{"compound": "AlCo", "space_group": "No. 166", "method": "DFT (PBEsol)", "net magnetic moment μ [μB/atom]": 0.71}
{"compound": "AlGaIn2Se6", "space_group": "No. 146", "method": "DFT (PBE)", "second-order elastic constant C44 [GPa]": 13.35}
{"compound": "TlScRbCsCl6", "space_group": "No. 216", "method": "DFT (PBEsol)", "computed Eg (direct) [eV]": 3.180}
{"compound": "MnFeCo2", "space_group": "Imm2", "system": "-1.2% biaxial strain in the (001) plane", "method": "DFT (PBEsol)", "remark": "doubtful", "total energy per atom referenced to zero strain [meV atom⁻¹]": 4.607}
{"compound": "GeSiO4", "space_group": "No. 5", "system": "-2.4% (001) biaxial strain", "method": "DFT (PBE)", "a-axis length [angstrom]": 4.923, "b-axis length [angstrom]": 8.770, "unit cell dimension c [angstrom]": 8.594, "D_calc [g/cm3]": 2.949, "average nearest-neighbor distance [angstrom]": 1.657, "shortest center-to-vertex distance in the Ge coordination polyhedron [angstrom]": 1.742}
{"compound": "MnNb2Si6", "space_group": "No. 21", "system": "+3% biaxial strain parallel to (001), zero out-of-plane strain", "method": "MACE-MPA-0 (machine-learned potential)", "total energy per atom referenced to zero strain [meV atom⁻¹]": 26.06, "average in-plane stress (σxx + σyy)/2 (tensile > 0) [GPa]": 9.268}
{"compound": "CaPb2Zr3O9", "space_group": "P4mm", "system": "-1% biaxial strain in the (001) plane", "method": "DFT (PBEsol)", "V/N [Å³/atom]": 14.2}
{"compound": "TaRuO4", "space_group": "Cmmm", "method": "CHGNet 0.3.0 (machine-learned potential)", "K0 [GPa]": 185}
{"compound": "GaAlSc2O6", "space_group": "No. 146", "system": "+3.6% biaxial strain parallel to (0001), zero out-of-plane strain", "method": "hybrid DFT (HSE06)", "computed Eg [eV]": 5.18}
{"compound": "GeSi3O8", "space_group": "No. 71", "system": "under +4.5% shear between [010] and [001]", "method": "MACE-MPA-0+D3(BJ) (machine-learned potential)", "total energy per atom referenced to zero strain [meV atom⁻¹]": 5.243, "shear stress τ [GPa]": 4.582}
{"compound": "SnSSe", "space_group": "P3m1", "method": "r²SCAN+rVV10", "K0 [GPa]": 34}
{"compound": "Al2NiLa", "space_group": "No. 65", "system": "-0.75% (001) biaxial strain", "method": "SevenNet-l3i5 (machine-learned potential)", "V/N [Å³/atom]": 20.2}
{"compound": "HfSn3Se6S2", "system": "sheet, -0.75% biaxial strain in its plane", "method": "PBE0@PBE", "computed Eg (direct) [eV]": 1.598}
{"compound": "AlGa6P2As5", "space_group": "No. 160", "system": "uniaxial strain ε = +2% along [0001]", "method": "DFT (r2SCAN)", "reciprocal of the direction-averaged inverse hole effective mass [m₀]": 0.178, "total energy per atom referenced to zero strain [meV atom⁻¹]": 3.912, "tension-positive uniaxial stress [GPa]": 2.911}
{"compound": "SrMnO3", "space_group": "I4/mcm", "method": "PET-OMat-S (machine-learned potential)", "V/N [Å³/atom]": 11.7, "measured": "SrMnO3 (P63/mmc): volume = 11.64 Å³/atom (diffraction)"}
{"compound": "LiAgGa2", "space_group": "P2/m", "method": "DFT (r2SCAN)", "heat of formation [eV/atom]": -0.16}
{"compound": "Ti2CaPbO6", "space_group": "No. 121", "method": "DFT (r2SCAN)", "V/N [Å³/atom]": 11.8}
{"compound": "TiWS2Se2", "space_group": "No. 156", "method": "DFT (PBEsol)", "density of states N(E) averaged over approximately EF ± 0.4 eV [states/eV per atom]": 0.302}
{"compound": "Zn2CdMgS4", "space_group": "No. 156", "method": "DFT (PBEsol)", "remark": "without LO-TO splitting", "ω_max(Γ) [cm-1]": 380}
{"compound": "In3GaN2As2", "space_group": "Pmm2", "method": "DFT (PBEsol)", "density of states N(E) averaged over approximately EF ± 0.2 eV [states/eV per atom]": 0.208}
{"compound": "AlScO3", "space_group": "No. 140", "system": "P = 12 GPa", "method": "DFT (PBEsol)", "computed Eg (direct) [eV]": 2.709}
{"compound": "Ga3PAs2", "space_group": "No. 156", "method": "DFT (PBEsol)", "second-order elastic constant C33 [GPa]": 153.5, "second-order elastic constant C44 [GPa]": 41.06, "Voigt-Reuss-Hill Poisson ratio ν_VRH": 0.242, "estimated Vickers hardness (empirical correlation) [GPa]": 6.998, "aggregate compressional wave velocity VP [km s⁻¹]": 5.239, "polycrystalline transverse sound velocity [km s⁻¹]": 3.058}
{"compound": "MoWN2", "space_group": "No. 38", "method": "DFT (PBEsol)", "V/N [Å³/atom]": 10.1}
{"compound": "Co5Pd", "space_group": "No. 187", "system": "-1.2% (11-20) biaxial strain", "method": "DFT-LDA", "density of states N(E) averaged over approximately EF ± 0.2 eV [states/eV per atom]": 0.927, "spin polarisation near the Fermi level [%]": -61.58, "largest atomic spin magnetic moment [μ_B]": 1.683}
{"compound": "hexagonal GaTe", "space_group": "P63/mmc", "method": "DFT-LDA", "density of states N(E) averaged over approximately EF ± 0.2 eV [states/eV per atom]": 0.022}
{"compound": "corundum-type Ta2Mg4O9", "system": "+1.2% (11-20) biaxial strain", "method": "DFT (r2SCAN)", "V/N [Å³/atom]": 10.9, "measured": "unstrained Ta2Mg4O9 (P-3c1): volume = 10.82 Å³/atom (diffraction)"}
{"compound": "Ga2InAs3", "space_group": "No. 156", "method": "PET-OMAD-S (machine-learned potential)", "minimum optical phonon frequency ω_min at the Γ point (imaginary modes negative) [cm-1]": 39.48}
{"compound": "AlPO4", "space_group": "No. 82", "system": "+2.4% strain along the [110] axis, no transverse cell relaxation", "method": "revPBE", "reciprocal of the direction-averaged inverse hole effective mass [m₀]": 3.352}
{"compound": "4H-SiC", "space_group": "P63mc", "system": "-3% biaxial strain in the (0001) plane", "method": "PET-OMat-S (machine-learned potential)", "total energy per atom referenced to zero strain [meV atom⁻¹]": 36.58, "average in-plane stress (σxx + σyy)/2 (tensile > 0) [GPa]": -19.62}
{"compound": "rutile CrO2", "space_group": "No. 136", "system": "+1.5% strain along the [001] axis, no transverse cell relaxation", "method": "SevenNet-0 (machine-learned potential)", "total energy per atom referenced to zero strain [meV atom⁻¹]": 2.104, "tension-positive uniaxial stress [GPa]": 4.457}
{"compound": "YGaP2", "space_group": "No. 156", "method": "DFT-LDA", "V/N [Å³/atom]": 24.7}
{"compound": "GaBAsP", "space_group": "No. 160", "system": "uniaxial strain ε = +1.5% along [1-100]", "method": "r²SCAN+rVV10", "a-axis length [angstrom]": 3.647, "unit cell dimension c [angstrom]": 17.85, "D_calc [g/cm3]": 4.558, "average nearest-neighbor distance [angstrom]": 2.095, "shortest center-to-vertex distance in the As coordination polyhedron [angstrom]": 2.191, "longest As bond length in the first coordination shell [angstrom]": 2.431}